Calculated properties

Formula  Space group  Case  Functional  Result  experiment
BiSn<sub>2</sub>Ni<sub>3</sub>Sb  Cm  1 + 1 superlattice  DFT (PBEsol)  volume per atom 18 A^3/atom  -
CaH2  Fm-3m  -  DFT (PBE)  volume per atom 13 A^3/atom  CaH2 (Pnma): volume 12.25 Å³/atom (150 K, diffraction)
Bi<sub>2</sub>SeTe<sub>2</sub>  -  freestanding sheet, two layers, turned 180°, Te over Te  hybrid DFT (HSE06)  ionization energy 5.5 eV  -
Bi<sub>2</sub>Se<sub>2</sub>Te  -  freestanding sheet  HSE06@PBE  computed band gap E<sub>g</sub> 1.7 eV  -